DFT results

HSE run on TlIO4 [I41/a], neutral vacant O site, 24-atom cell finished: theoretical maximum bandgap in the neighbourhood of the Fermi energy = 2.950 eV, theoretical energy of the lowest unoccupied state relative to the highest occupied state = 2.950 eV
HSE run on CaSnN2 [R-3m], neutral Li interstitial, 28-atom cell finished: theoretical maximum bandgap in the neighbourhood of the Fermi energy = 2.680 eV, theoretical energy of the lowest unoccupied state relative to the highest occupied state = 0.000 eV; vs measured: undoped CaSnN2 (R-3m): band gap = 2.3 eV (UV-vis diffuse reflectance)
AK13 run on Sc3PdAg3O8 [C2/m], Hg substitutional on Ag (site 2 of 2), 1 in 6 finished: theoretical maximum bandgap in the neighbourhood of the Fermi energy = 0.792 eV, theoretical energy of the lowest unoccupied state relative to the highest occupied state = 0.000 eV
HSE run on HfS2 [I41/amd], P substitutional on S, 1 in 16 (remark: doubtful: a missing or small moment may come from starting with too little spin, or none) finished: theoretical maximum bandgap in the neighbourhood of the Fermi energy = 0.704 eV, theoretical energy of the lowest unoccupied state relative to the highest occupied state = 0.000 eV, total magnetization of the cell = 0.000 μ_B, largest local spin magnetic moment μ_spin = 0.000 μ_B; vs measured: undoped HfS2 (hexagonal): band gap = 2.0 eV (indirect)
PBE0 run on Rb2AuBi [Cmcm], Mn substitutional on Au, 1 in 8 (remark: doubtful) finished: theoretical maximum bandgap in the neighbourhood of the Fermi energy = 0.907 eV
HSE run on Al7P4As3 [C2] finished: theoretical maximum bandgap in the neighbourhood of the Fermi energy = 2.171 eV, theoretical energy of the lowest unoccupied state relative to the highest occupied state = 2.171 eV
r2SCAN0 run on La5LuO9 [P3m1] finished: theoretical maximum bandgap in the neighbourhood of the Fermi energy = 6.295 eV, theoretical energy of the lowest unoccupied state relative to the highest occupied state = 6.295 eV
HSE run on kesterite Cu2ZnGeS4, Sn substitutional on Zn, 1 in 5 finished: theoretical maximum bandgap in the neighbourhood of the Fermi energy = 1.337 eV, theoretical energy of the lowest unoccupied state relative to the highest occupied state = 1.337 eV; vs measured: undoped Cu2ZnGeS4 (kesterite, I-4): band gap = 1.85 eV (direct)
HSE run on ordered Sn0.125Si0.375Ge0.5 [Pm] finished: theoretical maximum bandgap in the neighbourhood of the Fermi energy = 0.708 eV, theoretical energy of the lowest unoccupied state relative to the highest occupied state = 0.708 eV
HSE run on cubic Cu3N finished: theoretical maximum bandgap in the neighbourhood of the Fermi energy = 0.873 eV, theoretical energy of the lowest unoccupied state relative to the highest occupied state = 0.873 eV; vs measured: band gap = 1.75 eV
HSE run on IrSbTe [P213], Pb substitutional on Sb, 1 in 8 finished: theoretical maximum bandgap in the neighbourhood of the Fermi energy = 1.070 eV, theoretical energy of the lowest unoccupied state relative to the highest occupied state = 0.000 eV
RS-DDH run on Sc2Zn2O5 [R3m], neutral O vacancy (site 5 of 5), 36-atom cell finished: theoretical maximum bandgap in the neighbourhood of the Fermi energy = 3.059 eV, theoretical energy of the lowest unoccupied state relative to the highest occupied state = 3.059 eV
SCAN+rVV10 run on Al6N2P3As [Cm], O substitutional on N (site 1 of 2), 1 in 6 finished: theoretical maximum bandgap in the neighbourhood of the Fermi energy = 0.336 eV, theoretical energy of the lowest unoccupied state relative to the highest occupied state = 0.321 eV
AK13 run on BaP10 [Cmc21] finished: theoretical maximum bandgap in the neighbourhood of the Fermi energy = 1.962 eV, theoretical energy of the lowest unoccupied state relative to the highest occupied state = 1.962 eV
MGGAC run on SrSb2Se4 [Fdd2] finished: theoretical maximum bandgap in the neighbourhood of the Fermi energy = 1.902 eV, theoretical energy of the lowest unoccupied state relative to the highest occupied state = 1.902 eV
r²SCAN run on ordered Mg0.2Cd0.4Zn0.4O [I-4m2], neutral Li interstitial, 50-atom cell finished: theoretical maximum bandgap in the neighbourhood of the Fermi energy = 0.912 eV, theoretical energy of the lowest unoccupied state relative to the highest occupied state = 0.000 eV
HSE run on Ge6SSe3Te2 [P1], neutral antisite Ge on the Se sublattice (site 1 of 3), 36-atom cell finished: theoretical maximum bandgap in the neighbourhood of the Fermi energy = 0.203 eV, theoretical energy of the lowest unoccupied state relative to the highest occupied state = 0.000 eV
HSE run on Cs5CuSb2 [R-3m] finished: theoretical maximum bandgap in the neighbourhood of the Fermi energy = 1.403 eV, theoretical energy of the lowest unoccupied state relative to the highest occupied state = 1.403 eV
r²SCAN run on YAgZrS4 [Imma] finished: theoretical maximum bandgap in the neighbourhood of the Fermi energy = 0.895 eV, theoretical energy of the lowest unoccupied state relative to the highest occupied state = 0.895 eV
HSE run on La2YLuO6 [P21/c], neutral Y-on-Lu antisite, 40-atom cell finished: theoretical maximum bandgap in the neighbourhood of the Fermi energy = 6.373 eV, theoretical energy of the lowest unoccupied state relative to the highest occupied state = 6.373 eV
r²SCAN run on Cd3Zn5Se8 [Pmm2] finished: theoretical maximum bandgap in the neighbourhood of the Fermi energy = 1.404 eV, theoretical energy of the lowest unoccupied state relative to the highest occupied state = 1.404 eV
r2SCAN+D4 run on Cu2B2SSe3 [C2] finished: theoretical maximum bandgap in the neighbourhood of the Fermi energy = 1.634 eV, theoretical energy of the lowest unoccupied state relative to the highest occupied state = 1.634 eV
r2SCAN+D3(BJ)-ATM run on CsK2ScP2O8 [P-3m1], Sr substitutional on K, 1 in 4 finished: theoretical maximum bandgap in the neighbourhood of the Fermi energy = 4.898 eV, theoretical energy of the lowest unoccupied state relative to the highest occupied state = 0.000 eV
PBE0 run on Sr2PtNiO6 [R-3], neutral antisite Pt on the Ni sublattice, 40-atom cell (remark: doubtful) finished: theoretical maximum bandgap in the neighbourhood of the Fermi energy = 1.128 eV, theoretical energy of the lowest unoccupied state relative to the highest occupied state = 1.128 eV
sX-LDA run on W2O3I4 [P-1], Se substitutional on I (site 3 of 3), 1 in 16 (remark: doubtful: a hybrid seldom loses a moment, so this one has probably kept a false state from its start) finished: theoretical maximum bandgap in the neighbourhood of the Fermi energy = 0.319 eV, theoretical energy of the lowest unoccupied state relative to the highest occupied state = 0.000 eV, total magnetization of the cell = 0.018 μ_B, largest local spin magnetic moment μ_spin = 0.009 μ_B
r2SCAN+SOC run on Cd5ZnTe6 [Pm] finished: theoretical maximum bandgap in the neighbourhood of the Fermi energy = 0.928 eV, theoretical energy of the lowest unoccupied state relative to the highest occupied state = 0.928 eV
evGW0@r2SCAN run on LiNbO3-type ZnTiO3 [R3c] finished: theoretical maximum bandgap in the neighbourhood of the Fermi energy = 5.451 eV, theoretical energy of the lowest unoccupied state relative to the highest occupied state = 5.451 eV; vs measured: ZnTiO3 (R-3): band gap = 3.06 eV
HSE run on HfTiGe2O8 [Imm2], neutral O vacancy (site 2 of 4), 24-atom cell finished: theoretical maximum bandgap in the neighbourhood of the Fermi energy = 1.991 eV, theoretical energy of the lowest unoccupied state relative to the highest occupied state = 1.991 eV
HSE06+D3(BJ) run on ordered In0.5Ga0.5Se0.75Te0.25 [P3m1] finished: theoretical maximum bandgap in the neighbourhood of the Fermi energy = 1.094 eV, theoretical energy of the lowest unoccupied state relative to the highest occupied state = 1.094 eV
GGA-PBEsol run on HgP2 [P43212], Te substituting for P (next to 2 P), 1 in 32 finished: theoretical maximum bandgap in the neighbourhood of the Fermi energy = 0.783 eV, theoretical energy of the lowest unoccupied state relative to the highest occupied state = 0.000 eV
HSEsol run on Cu2CrGaO4 [C2/m], Mg substituting for Cu, 1 in 8 finished: theoretical maximum bandgap in the neighbourhood of the Fermi energy = 1.949 eV, theoretical energy of the lowest unoccupied state relative to the highest occupied state = 0.297 eV, total magnetization of the cell = 1 μ_B, largest local spin magnetic moment μ_spin = 2.599 μ_B; vs measured: CuGa0.5Cr0.5O2 (alloy, rhombohedral delafossite, R-3m): optical gap = 3.13 eV (film, 300 K, UV-Vis transmittance)
HSE run on SrGa4O7 [C2/c], H substitutional on O (site 4 of 4), 1 in 14 finished: theoretical maximum bandgap in the neighbourhood of the Fermi energy = 4.600 eV, theoretical energy of the lowest unoccupied state relative to the highest occupied state = 0.000 eV